Simulation summary

1. cubic CoSe2 (Pa-3): optB86b-vdW local spin moment on Co 0.10 μ_B
2. hexagonal LaBr3 (P63/m): AM05 lattice constant a 8.012 angstrom, length of lattice vector c 4.456 angstrom; vs experiment: a = 7.971, c = 4.522 Å
3. cubic nickel diselenide: BLYP heat of formation -0.13 eV/atom; vs experiment: formation enthalpy -0.3762 eV/atom (298 K, quoted from Gmelin's Handbook of Inorganic Chemistry)
4. rutile tin(IV) oxide (P42/mnm, tetragonal), structure relaxed at the r²SCAN level: r2SCAN with independent particles and G0W0's gap, where absorption reaches 1 per μm calculated optical bandgap 4.09 eV; vs experiment: band gap 3.6 eV (300 K, optical)
5. orthorhombic barium dihydride (Pnma, orthorhombic): B3LYP atomic volume 19.2 Å^3/atom; vs experiment: volume 18.54 Å³/atom (diffraction)
6. L12 ZrRh3 (Pm-3m): r2SCAN+D3 elastic modulus C33 358 GPa, elastic modulus C44 159 GPa, elastic modulus C66 159 GPa
7. orthorhombic CsSmCdSe3 (Cmcm, orthorhombic): BLYP atomic volume 36.4 Å^3/atom; vs experiment: volume 31.66 Å³/atom (153 K, diffraction)
8. B2 caesium bromide: r2SCAN+rVV10 isotropic shear modulus 11.2 GPa, polycrystalline Young's modulus E 27.8 GPa, polycrystalline Poisson's ratio ν 0.244, elastic modulus C11 33.5 GPa, elastic modulus C12 10.4 GPa, elastic modulus C13 10.4 GPa; vs experiment: shear modulus 8.8 GPa (cubic, 293 K, polycrystal average from single-crystal data), Young's modulus 22.4 GPa (polycrystal, 293 K, Hill average computed from single-crystal elastic constants), Poisson's ratio 0.26 (cubic, 293 K, polycrystal average from single-crystal data), C11 34.4 GPa (at 4.2 K, on a single crystal), C12 8.07 GPa (CsCl type, single crystal, 298 K, adiabatic)
9. wurtzite-derived Zn2PN3: DFT-r2SCAN lattice constant a 9.329 angstrom, lattice parameter b 5.448 angstrom, length of lattice vector c 4.931 angstrom; vs experiment: a = 9.418, b = 5.44, c = 4.948 Å (powder X-ray diffraction, on the paper's own axes)
10. C15 LuFe2 (Fd-3m): DFT-HSE06 atomic volume 17.3 Å^3/atom
11. cubic Ru2VSi (Fm-3m, cubic): r2SCAN+D4 (remark: in its own antiferromagnetic order) magnetic moment 0.00 μB per atom
12. red bronze KMo3O9 (C2/m, monoclinic): DFT-PBEsol local spin moment on Mo 0.00 μ_B
13. orthorhombic EuGa2Se4 (Fddd, orthorhombic): DFT-r2SCAN lattice parameter b 21.354 angstrom, length of lattice vector c 21.621 angstrom; vs experiment: a = 12.736, b = 21.336, c = 21.579 Å (diffraction, on the paper's own axes)
14. tetragonal Tl2CdSnSe4 (I-42m, tetragonal): optB86b-vdW calculated Eg^dir 0.59 eV; vs experiment: band gap 1.39 eV (optical)
15. Ag7AsS6 (P213): B3LYP lattice constant a 10.905 angstrom; vs experiment: a = 10.475 Å (diffraction)
16. hexagonal PtPb (P63/mmc, hexagonal): DFT-PBE atomic volume 23.2 Å^3/atom; vs experiment: volume 21.49 Å³/atom (diffraction)
17. chalcopyrite copper indium selenide (I-42d, tetragonal): optB88-vdW bulk modulus B 55 GPa; vs experiment: bulk modulus 62 GPa (chalcopyrite)
18. inyoite (CaB3O3(OH)5·4H2O): BEEF-vdW heat of formation -1.50 eV/atom
19. fluorite-type AuGa2: DFT-r2SCAN atomic volume 18.9 Å^3/atom; vs experiment: volume 18.57 Å³/atom (diffraction)
20. orthorhombic CaZn2 (Imma, orthorhombic): DFT (LDA) elastic modulus C33 84.1 GPa, elastic modulus C44 24.6 GPa, elastic modulus C66 17.7 GPa
21. Ba3Er2P4S16 (Pbcn): revPBE heat of formation -1.13 eV/atom
22. antigorite (Mg48Si34O85(OH)62): DFT-r2SCAN cohesion energy 5.22 eV/atom
23. triclinic La4Cu6MnS10 (P-1, triclinic): HSEsol local spin moment on Mn 4.39 μ_B
24. rock-salt magnesium monosulfide: SCAN heat of formation -1.69 eV/atom; vs experiment: formation enthalpy -347 kJ/mol (298 K)